r²SCAN gives SnSeS (space group P3m1, No. 156) an electron effective mass m* of 0.34 m₀. WC gives zincblende AlP (+1.6% biaxial strain in the (111) plane, other dimensions held) an electron effective mass m* of 0.33 m₀. PBE gives GaInP2 (space group P3m1, No. 156) (+4.5% biaxial strain in the (0001) plane, other dimensions held) (remark: doubtful: the gap is so narrow that the bands may be inverted) an electron effective mass m* of 0.03 m₀. Measurements on GaInP2 (alloy, F-43m) find an electron mass of 0.092 m_e (film, optically detected cyclotron resonance). r²SCAN gives SnHfPb2O6 (space group Fm-3m, No. 225) (at 4.5 GPa) an electron effective mass m* of 0.29 m₀. GLLB-SC gives Be3HgCdSe5 (space group Imm2, No. 44) (+2.4% uniaxial strain along [100]) an electron effective mass m* of 0.17 m₀. r2SCAN+D3(BJ) gives InSbSe3 (space group R3m) (+1.5% biaxial strain in the (0001) plane, other dimensions held) an electron effective mass m* of 0.22 m₀. LDA predicts that an atomically thin sheet of SnS (-0.75% biaxial strain in its plane) (remark: doubtful) has an electron effective mass m* of 0.97 m₀. r²SCAN predicts that HfGe2Si3N8 (space group C2) has an electron effective mass m* of 0.45 m₀. rev-vdW-DF2 gives ScGe2SbTe5 (space group P3m1, No. 156) an electron effective mass m* of 0.26 m₀. SCAN predicts that Cd4SeS3 (space group P-43m, No. 215) has an electron effective mass m* of 0.13 m₀. PBEsol gives CaK2SiO4 (space group I-42m, No. 121) an electron effective mass m* of 0.49 m₀. optB88-vdW gives 2H-WSe2 (+1% uniaxial strain along [1-100]) (remark: doubtful) an electron effective mass m* of 0.48 m₀.